Computed values

* KNaGeF6 [F-43m]: HSE06@PBE calculated bandgap 8.03 eV
* perovskite BaSnO3: r²SCAN0 calculated bandgap 3.61 eV [lab value: band gap 3.0 eV]
* Ni1 Ru1, (101)-oriented slab, ~8 Å thick ({111} of the parent cubic lattice), outermost Ni replaced by Al: PBE+SOC calculated bandgap 0.00 eV
* monoclinic HfO2 [P21/c]: RPBE calculated bandgap 4.04 eV [lab value: band gap 5.9 eV]
* O2 Zr1(1 0 0) slab [Pca21], d_slab = 10.5 Å: HSE06@PBE (remark: doubtful: the cells may differ in a second way, such as a distortion that only some of them made, so their differences needn't come from the stated change) calculated bandgap 5.43 eV [lab value: bulk O2 Zr1 (phase not stated): band gap 5.6 eV (nominal reported gap)]
* ThCr2Si2-type BaPd2As2(1 0 0) slab, d_slab = 9.0 Å: DFT-PBE calculated bandgap 0.00 eV [lab value: bulk BaPd2As2 (I4/mmm): band gap 0 eV (a metal, no gap)]
* HfB2 [Cmmm]: RPBE calculated bandgap 0.00 eV [lab value: HfB2 (P6/mmm): band gap 0 eV (a metal, no gap)]
* α-Ga2O3(0001) slab [R-3c], d_slab = 9.0 Å: DFT-PBE calculated bandgap 2.53 eV [lab value: bulk Ga2O3 (α, corundum, R-3c): band gap 5.1 eV]